{"formula": "Co7Ge6Zr4", "sg": "Im-3m, cubic", "xc": "PBE", "DOS within ~0.4 eV of E_F [states/eV per atom]": 0.476}
{"formula": "Bi3Sr4", "sg": "I-43d, cubic", "case": "+1.2% shear strain between [110] and [001]", "xc": "PBE", "remark": "doubtful", "DOS within ~0.4 eV of E_F [states/eV per atom]": 0.561}
{"formula": "ReS8Sn2W", "sg": "Pmm2, orthorhombic", "xc": "r2SCAN", "remark": "doubtful: the cells may differ in a second way, such as a distortion that only some of them made, so their differences needn't come from the stated change", "DOS within ~0.4 eV of E_F [states/eV per atom]": 0.324}
{"formula": "Ba3HfSn2S9", "sg": "Cmmm", "case": "on the lattice of Pb3HfSn2S9", "xc": "PBEsol", "remark": "doubtful", "DOS within ~0.4 eV of E_F [states/eV per atom]": 0.203}
{"formula": "Co7Ge6Hf4", "sg": "Im-3m, cubic", "case": "+2.4% biaxial strain in the (110) plane", "xc": "LDA", "remark": "doubtful: the average over energy may be far from the value at the Fermi level itself, and can even change the other way", "DOS within ~0.4 eV of E_F [states/eV per atom]": 0.489}
{"formula": "TaNbC2", "sg": "P-6", "xc": "RPBE", "DOS within ~0.4 eV of E_F [states/eV per atom]": 0.526}
{"formula": "FeSTe", "sg": "P2_1/c, monoclinic", "case": "+2% uniaxial strain along [010], other dimensions held", "xc": "PBEsol", "remark": "doubtful", "DOS within ~0.4 eV of E_F [states/eV per atom]": 0.572}
{"formula": "Ge4MoV", "sg": "P2_1/m, monoclinic", "case": "-3% uniaxial strain along [100]", "xc": "PBE", "DOS within ~0.4 eV of E_F [states/eV per atom]": 0.462, "strain energy [meV per atom]": 9.396, "axial stress under uniaxial loading (tensile positive) [GPa]": -6.404}
{"formula": "Heusler Ag2LiSn", "xc": "PBE+D3", "remark": "doubtful", "DOS within ~0.4 eV of E_F [states/eV per atom]": 0.230}
{"formula": "Sr3Co2S5Cl2", "sg": "I4/mmm", "xc": "rev-vdW-DF2", "remark": "doubtful", "DOS within ~0.4 eV of E_F [states/eV per atom]": 0.566}
{"formula": "Ta3Nb2VN6", "sg": "P3", "case": "+2.4% biaxial strain in the (0001) plane", "xc": "PBE", "DOS within ~0.4 eV of E_F [states/eV per atom]": 0.167, "strain energy [meV per atom]": 24.73, "mean in-plane stress σ_∥ (positive = tensile) [GPa]": 14.24}
{"formula": "Ti3Nb3Al2C4", "sg": "P-3m1", "case": "+2% biaxial strain in the (0001) plane, other dimensions held", "xc": "rSCAN", "DOS within ~0.4 eV of E_F [states/eV per atom]": 0.321, "strain energy [meV per atom]": 14.69, "mean in-plane stress σ_∥ (positive = tensile) [GPa]": 8.794}
{"formula": "AsGa2N", "sg": "F-43m, cubic", "xc": "WC", "DOS within ~0.4 eV of E_F [states/eV per atom]": 0.218}
{"formula": "Ag5CuSn6", "sg": "P-3m1, trigonal", "case": "-0.5% biaxial strain in the (0001) plane", "xc": "vdW-DF-cx", "DOS within ~0.4 eV of E_F [states/eV per atom]": 0.356, "mean in-plane stress σ_∥ (positive = tensile) [GPa]": -0.613}
{"formula": "CrO9W2", "sg": "P4/mmm, tetragonal", "case": "on the lattice of W2MoO9", "xc": "MS2", "DOS within ~0.4 eV of E_F [states/eV per atom]": 0.434, "largest on-site spin moment [μ_B]": 1.577}
{"formula": "O4TiV", "sg": "Pc, monoclinic", "case": "+3.38% shear strain between [001] and [010]", "xc": "PBEsol", "DOS within ~0.4 eV of E_F [states/eV per atom]": 0.374, "spin polarisation near the Fermi level [%]": 81.83, "largest on-site spin moment [μ_B]": 0.994, "strain energy [meV per atom]": 5.676, "τ_shear [GPa]": 5.361}
{"formula": "AuMnSb", "sg": "P4/nmm, tetragonal", "xc": "WC", "DOS within ~0.4 eV of E_F [states/eV per atom]": 0.506, "largest on-site spin moment [μ_B]": 3.135, "measured": "AuMnSb (F-43m): ordered moment 4.2 μB (for Mn)"}
{"formula": "SbB5P6", "sg": "Amm2", "xc": "rev-vdW-DF2", "DOS within ~0.4 eV of E_F [states/eV per atom]": 0.282}
{"formula": "Ge3Sc5", "sg": "P6_3/mcm, hexagonal", "xc": "PBE", "DOS within ~0.4 eV of E_F [states/eV per atom]": 0.674}
{"formula": "Nb2O9Pb3Zr", "sg": "Cmmm, orthorhombic", "case": "+0.8% biaxial strain in the (001) plane", "xc": "PBEsol", "DOS within ~0.4 eV of E_F [states/eV per atom]": 0.321, "strain energy [meV per atom]": 2.057, "mean in-plane stress σ_∥ (positive = tensile) [GPa]": 2.910}
{"formula": "NiO", "case": "sheet", "xc": "PBE", "DOS within ~0.4 eV of E_F [states/eV per atom]": 0.854, "spin polarisation near the Fermi level [%]": -46.35, "in-plane ⟨Y_2D⟩ [N/m]": 89.92, "largest on-site spin moment [μ_B]": 0.920}
{"formula": "CN2Ta3", "sg": "Imm2, orthorhombic", "case": "+3% biaxial strain in the (001) plane", "xc": "revPBE", "DOS within ~0.4 eV of E_F [states/eV per atom]": 0.235, "strain energy [meV per atom]": 36.54, "mean in-plane stress σ_∥ (positive = tensile) [GPa]": 15.47}
{"formula": "pyrite-type FeTe2", "xc": "PBE", "remark": "doubtful: the average over energy may be far from the value at the Fermi level itself, and can even change the other way", "DOS within ~0.4 eV of E_F [states/eV per atom]": 0.337}
{"formula": "CSi2", "sg": "P3m1", "xc": "PBEsol", "DOS within ~0.4 eV of E_F [states/eV per atom]": 0.207}
{"formula": "C2Mo3N4Ti3", "sg": "P-3m1, trigonal", "case": "+3.6% shear strain between [11-20] and [1-100]", "xc": "PBEsol", "DOS within ~0.4 eV of E_F [states/eV per atom]": 0.458, "strain energy [meV per atom]": 6.633, "τ_shear [GPa]": 5.893}
{"formula": "NiSi4Ti3", "sg": "Pmc2_1, orthorhombic", "case": "-0.5% biaxial strain in the (001) plane", "xc": "PBE", "DOS within ~0.4 eV of E_F [states/eV per atom]": 0.548, "strain energy [meV per atom]": 0.436, "mean in-plane stress σ_∥ (positive = tensile) [GPa]": -0.986}
{"formula": "HfN6Ti2Zr3", "sg": "Cm, monoclinic", "case": "-1% biaxial strain in the (001) plane", "xc": "PBEsol", "DOS within ~0.4 eV of E_F [states/eV per atom]": 0.367, "strain energy [meV per atom]": 3.829, "mean in-plane stress σ_∥ (positive = tensile) [GPa]": -5.704}
{"formula": "Ni5Ge3", "sg": "C2/c", "case": "-3% biaxial strain in the (100) plane, other dimensions held", "xc": "PBE", "DOS within ~0.4 eV of E_F [states/eV per atom]": 0.540, "strain energy [meV per atom]": 27.03, "mean in-plane stress σ_∥ (positive = tensile) [GPa]": -12.87}
{"formula": "HfSSe3Ta", "sg": "P3m1, trigonal", "xc": "PBE+D3(BJ)", "DOS within ~0.4 eV of E_F [states/eV per atom]": 0.336}
{"formula": "Cu2STe", "sg": "Cm", "case": "on the lattice of Mn2STe", "xc": "PBEsol", "DOS within ~0.4 eV of E_F [states/eV per atom]": 0.769}
{"formula": "HfNb2O8Ti", "sg": "Cmm2, orthorhombic", "case": "+1.5% uniaxial strain along [001]", "xc": "PBEsol", "DOS within ~0.4 eV of E_F [states/eV per atom]": 0.471, "spin polarisation near the Fermi level [%]": 47.60, "largest on-site spin moment [μ_B]": 0.563, "strain energy [meV per atom]": 2.018, "axial stress under uniaxial loading (tensile positive) [GPa]": 4.218}
{"formula": "N8Nb3Ti4Zr", "sg": "R3m, rhombohedral", "xc": "LDA", "DOS within ~0.4 eV of E_F [states/eV per atom]": 0.394}